DFT results

Compound  Symmetry  Case  Theory  Remark  Result  observed
SnAg4La5  P4/mmm  +1.12% shear strain between [110] and [001]  LDA  -  DOS within ~0.2 eV of EF 1.086 states/eV per atom  -
SnHf2  I4/mmm  +1.5% biaxial strain in the (001) plane  MN15-L  doubtful: the average over energy may be far from the value at the Fermi level itself, and can even change the other way  DOS within ~0.2 eV of EF 0.460 states/eV per atom  -
PbZnNi6  P-6m2  -  GGA-PBEsol  -  DOS within ~0.2 eV of EF 1.146 states/eV per atom; electron spin polarization in an energy window around EF -37.50 %; maximum local spin moment 0.176 μB  -
MgTaPd2  Cmmm  -  HSE  -  DOS within ~0.2 eV of EF 0.385 states/eV per atom  -
Ag2Y3La  P4/mmm  +3.6% uniaxial strain along [110], other dimensions held  r²SCAN  -  DOS within ~0.2 eV of EF 1.077 states/eV per atom; E(ε) − E(0) 8.782 meV/atom; uniaxial stress σ (positive in tension) 2.669 GPa  -
Co2In2Cu  R3m  on the lattice of Co2Ag2Cu  r²SCAN  doubtful: the cell isn't fully relaxed  DOS within ~0.2 eV of EF 0.426 states/eV per atom; electron spin polarization in an energy window around EF -35.61 %; maximum local spin moment 1.756 μB  -
OsK3S4  I4/mmm  on the lattice of Rb3OsS4  r²SCAN  -  DOS within ~0.2 eV of EF 0.540 states/eV per atom; electron spin polarization in an energy window around EF 16.73 %; maximum local spin moment 0.937 μB  -
Mn2VSi  P4/mmm  +3% biaxial strain in the (001) plane  vdW-DF2  -  DOS within ~0.2 eV of EF 0.746 states/eV per atom; average vF 2.266 10⁵ m/s; electron spin polarization in an energy window around EF -74.43 %; maximum local spin moment 0.642 μB; MCA energy (positive for easy-axis anisotropy) -0.022 meV/atom; uniaxial magnetocrystalline anisotropy constant Ku (positive for easy axis) -0.279 MJ/m³  -
Cu2UAs2  P-3m1  -  MS-B86bl  -  DOS within ~0.2 eV of EF 0.616 states/eV per atom; electron spin polarization in an energy window around EF 97.47 %; maximum local spin moment 2.036 μB  -
δ′-NbN  P63/mmc  +3.38% shear strain between [0001] and [1-100]  r²SCAN  -  DOS within ~0.2 eV of EF 0.182 states/eV per atom; average vF 4.550 10⁵ m/s; E(ε) − E(0) 7.908 meV/atom; stress in shear 7.035 GPa  -
Fe2Ca2N3  C2/m  -  LDA  -  DOS within ~0.2 eV of EF 0.599 states/eV per atom  -
AuHf3N  Pm-3m  -  rev-vdW-DF2  -  DOS within ~0.2 eV of EF 0.531 states/eV per atom  -
Ni3Pt4Co2  C2/m  -  r²SCAN  -  DOS within ~0.2 eV of EF 0.767 states/eV per atom; electron spin polarization in an energy window around EF -60.19 %; maximum local spin moment 2.110 μB  -
Sn2InPd3  P-6m2  at 4 GPa  LDA  -  DOS within ~0.2 eV of EF 0.490 states/eV per atom  -
Ti2Cu3  I4/mmm  -  LDA  -  DOS within ~0.2 eV of EF 1.064 states/eV per atom; maximum local spin moment 0.000 μB  -
Mg6MnAs2  P-62m  -1.5% uniaxial strain along [0001]  LDA  -  DOS within ~0.2 eV of EF 0.664 states/eV per atom; electron spin polarization in an energy window around EF -50.41 %; maximum local spin moment 3.221 μB  -
PdLaSi2  Cmcm  +2.25% biaxial strain in the (001) plane  SG4  -  DOS within ~0.2 eV of EF 0.445 states/eV per atom  -
AuNiZrSi2  I-4m2  -  LDA  -  DOS within ~0.2 eV of EF 0.352 states/eV per atom  -
AlFeRu2  Fm-3m  -1.6% biaxial strain in the (110) plane  r²SCAN  not the ground state  DOS within ~0.2 eV of EF 0.665 states/eV per atom; average vF 3.585 10⁵ m/s; electron spin polarization in an energy window around EF 62.89 %; maximum local spin moment 3.002 μB; μ_orb of the most magnetic element 0.063 μB; E(ε) − E(0) 10.46 meV/atom  -
Pt2SnSTe4Se  Cm  +1.5% shear strain between [001] and [010]  r2SCAN+D3(BJ)  -  DOS within ~0.2 eV of EF 0.156 states/eV per atom; E(ε) − E(0) 0.199 meV/atom; stress in shear 0.165 GPa  -
MnGa4  Im-3m  +1.5% shear strain between [110] and [001]  GGA-PBEsol  not the ground state  DOS within ~0.2 eV of EF 0.444 states/eV per atom; electron spin polarization in an energy window around EF 45.08 %; maximum local spin moment 0.578 μB; E(ε) − E(0) 0.895 meV/atom; stress in shear 1.130 GPa  unstrained MnGa4 (cubic PtHg4 type, Im-3m): ordered moment = 0.8 μB (for Mn, 1.5 K, neutron powder diffraction)
Ti2Co3Al  P4/mmm  -1.5% biaxial strain in the (001) plane  GGA-PBEsol  -  DOS within ~0.2 eV of EF 0.862 states/eV per atom; electron spin polarization in an energy window around EF 12.69 %; maximum local spin moment 0.787 μB; MCA energy (positive for easy-axis anisotropy) -0.005 meV/atom; uniaxial magnetocrystalline anisotropy constant Ku (positive for easy axis) -0.066 MJ/m³; μ_orb of the most magnetic element 0.017 μB  -
Pd6MnTi  P4/mmm  -  BEEF-vdW  -  DOS within ~0.2 eV of EF 0.777 states/eV per atom; electron spin polarization in an energy window around EF 2.74 %; maximum local spin moment 4.079 μB  -
SnPb2SiAs4  I-42m  -  HSE  -  DOS within ~0.2 eV of EF 0.240 states/eV per atom  -